DFT results

We ran SevenNet-0+D3(BJ) (machine-learned potential) on C8H18N2Se4 (space group No. 12) (remark: doubtful: it relaxed to a cell whose proportions differ from the given one's by over 8%; without LO-TO splitting) and found that its top zone-centre optical mode is 3136 cm-1.

We ran DFT (PBEsol) on O6ScTaZr (space group No. 102) (at a pressure of 5 GPa) and found that its average volume per atom is 12 Å³/atom.

When O2Ru (space group No. 136) ((110) in-plane biaxial strain of +1%) is calculated with AM05, the computed band gap Eg is 0.0 eV. Experimentally, unstrained O2Ru (P42/mnm) has a band gap of 0 eV (a metal, no gap).

We ran PET-OMat-S (machine-learned potential) on HfIrMnRh (space group No. 216) and found that its E_form is -0.6 eV/atom.

We ran HSE06 hybrid DFT on Cs2RbTaS2Se2 (space group Cmm2) and found that its crystal density is 4.063 g/cm3, its mean distance to the closest neighbouring atom is 2.741 Å, its cell length a is 10.58 Å, its b is 13.10 Å and its lattice constant c is 8.893 Å.

We ran optB88-vdW on In2Ni5Pd (space group No. 139) and found that its net magnetization is 0.2 μ_B/atom.

When CH3SiNO (space group No. 62) ((001) in-plane biaxial strain of -1%) is calculated with HSE06+BSE, the exciton binding energy (lowest direct state) is 2.921 eV, the excitation energy of the lowest-lying bright excitonic state is 6.142 eV and the real part of the complex refractive index at 589 nm with excitonic effects is 1.680.

When C7H8N4Te (space group P21) is calculated with HSE06+D3 (remark: doubtful), the reciprocal of the direction-averaged inverse hole effective mass is 8.838 m₀.

When In7NAs6 (space group R3m) is calculated with PET-OMat-S (machine-learned potential), the bulk modulus B is 52 GPa.

We ran SevenNet-l3i5 (machine-learned potential) on Cs2F6Sn (space group No. 225) and found that its polycrystalline shear modulus in the Voigt-Reuss-Hill approximation is 4.86 GPa, its Hill-averaged Young's modulus is 12.89 GPa, its elastic modulus C11 is 19.00 GPa, its elastic modulus C12 is 9.03 GPa, its elastic modulus C44 is 4.78 GPa and its Hill-averaged Poisson ratio is 0.326.

We ran HSE06 hybrid DFT on O7Sb2Zn2 (space group No. 12) (uniaxial strain ε = +1.2% along [001]) and found that its largest Sb–ligand distance in the first coordination shell is 2.013 Å and its average strain perpendicular to the loading direction is -0.429 %.

We ran r2SCANh on O4Tl3V (space group No. 44) and found that its computed band gap Eg is 3.3 eV.